| Compound | Symmetry | System | Functional | Result | expt. |
|---|---|---|---|---|---|
| Ga4Sb2AsP | P-42m, No. 111 | - | PET-OMat-S (machine-learned potential) | bulk modulus B 53 GPa | - |
| rutile GeO2 | P42/mnm | (100) surface, 13.3 Å film | PBE+D3(BJ) | ionization potential 8.29 eV | - |
| MgCdGe2As4 | I-4, No. 82 | - | PET-OMat-S (machine-learned potential) | bulk modulus B 50 GPa | - |
| Co3Ir | P63/mmc | (0001) surface, 4.1 Å film | PBE | average DOS within approximately ±0.2 eV of the Fermi level 1.044 states/eV per atom; degree of spin polarisation around EF -19.30 %; maximum spin magnetic moment on a single atom 1.799 μB | - |
| Zr2Ag(0 0 1) slab | I4/mmm, No. 139 | film 6.0 angstroms in thickness | PW91 | calculated energy gap 0.00 eV | - |
| HfZr2N3(0 0 1) slab | I4/mmm, No. 139 | film 13.8 angstroms in thickness | r²SCAN | average DOS within approximately ±0.2 eV of the Fermi level 0.319 states/eV per atom | - |
| Ga2AlInO6 | Cm, No. 8 | - | PBEsol+D3(BJ) | electron effective mass 0.25 m_0 | - |
| Hf2CoCuGe2 | R3m, No. 160 | - | r²SCAN | calculated energy gap 0.93 eV | - |
| alpha-GeSe | Pnma | sheet, 3 layers | HSE06@PBE | ionization potential 4.82 eV | GeSe (orthorhombic (GeS-type, Pnma)): ionisation energy = 5.47 eV (photoemission) |
| YNbO4(0 0 1) slab | P2/c, No. 13 | film 10.5 angstroms in thickness | HSE06@PBE | conduction band minimum below the vacuum level 2.87 eV | - |
| hcp Cu(11-20) slab | P63/mmc, No. 194 | film 6.4 angstroms in thickness | EAM (force field) | surface energy 2.09 J m⁻² | Cu (Fm-3m): mean surface energy = 1.75 J/m² (in ultra high vacuum or helium) |
| PdAuAl4(11-20) slab | R-3m, No. 166 | film 6.4 angstroms in thickness | PW91 | average DOS within approximately ±0.2 eV of the Fermi level 0.482 states/eV per atom | - |
| MnNi2Si | - | (110)-cut slab, thickness of about 8 Å, with substitution of the outermost Mn by Fe | PBE | net magnetic moment μ 0.96 μB per atom | - |
| TaNbO5 | Pmm2, No. 25 | N_O (site 3 of 6), x_N = 2.5% | PBEsol | lattice parameter a 3.829 Å; lattice parameter b 12.98 Å; c-axis length 3.909 Å; mean distance between the dopant and its 2 nearest neighbours 1.991 Å; volume change per atom 0.260 % | - |
| TaNbP2 | Imm2, No. 44 | Nb_Ta⁰, biaxial ε∥ = -2% on (001) ≡ {001}_tet, 36 atoms/cell | HSE06 | calculated energy of the lowest unoccupied state relative to the highest occupied state 0.188 eV | - |
| delta′-NbN(11-20) slab | - | film 9.0 angstroms in thickness | PBE | average DOS within approximately ±0.2 eV of the Fermi level 0.412 states/eV per atom | - |